Computed values

WC run on Heusler Pd2LiGe in Fm-3m finished: density of states within about 0.2 eV of the Fermi level = 0.441 states/eV per atom, mean Fermi velocity = 7.239 10⁵ m/s
GGA-PBEsol run on Pt6GeSi2 in P31m, (0001) plane strained biaxially by +0.75% (remark: doubtful: the cell's symmetry or starting geometry may have kept it from a lower structure) finished: density of states within about 0.2 eV of the Fermi level = 0.182 states/eV per atom, energy relative to the unstrained cell = 0.507 meV/atom, mean in-plane stress, positive in tension = 1.090 GPa
GGA-PBEsol run on SnIn2La in P4/mmm (remark: doubtful: the k-mesh, or the interpolation on it, may be too coarse) finished: density of states within about 0.2 eV of the Fermi level = 0.649 states/eV per atom, mean Fermi velocity = 4.860 10⁵ m/s
GGA-PBEsol run on CrB-type YGe in Cmcm finished: density of states within about 0.2 eV of the Fermi level = 0.508 states/eV per atom
MS2 run on V2Hf3N5 in R-3m, (0001) in-plane biaxial strain of +3%, no out-of-plane cell relaxation finished: density of states within about 0.2 eV of the Fermi level = 0.538 states/eV per atom
GGA-PBEsol run on MnP-type nickel germanide, (100) plane strained biaxially by -2.4% finished: density of states within about 0.2 eV of the Fermi level = 0.293 states/eV per atom, mean in-plane stress, positive in tension = -4.478 GPa
GGA-PBE run on PtCo in Pm-3m finished: density of states within about 0.2 eV of the Fermi level = 1.678 states/eV per atom, mean Fermi velocity = 2.378 10⁵ m/s, spin polarisation near the Fermi level = -87.41 %, largest spin moment on one atom = 1.993 μB, energy relative to the CuPt type structure = 118.5 meV/atom [expt.: PtCo (P4/mmm): ordered moment 1.7 μB (powder, for Co, neutron diffraction)]
r²SCAN run on BiSn2ScO6 in Amm2 finished: density of states within about 0.2 eV of the Fermi level = 0.412 states/eV per atom
GGA-PBEsol run on InAlO3 in R3m (remark: doubtful) finished: density of states within about 0.2 eV of the Fermi level = 0.148 states/eV per atom
GGA-PBEsol run on TaNbAsP in Imm2, +6.75% shear strain between [001] and [010] (remark: doubtful) finished: density of states within about 0.2 eV of the Fermi level = 0.116 states/eV per atom
GGA-PBEsol run on SnTiSe4, sheet, biaxial strain ε∥ = +1.2% (remark: doubtful) finished: density of states within about 0.2 eV of the Fermi level = 0.234 states/eV per atom
LDA run on GeSi6C in Pm, (010) plane strained biaxially by +3% (remark: doubtful) finished: density of states within about 0.2 eV of the Fermi level = 0.119 states/eV per atom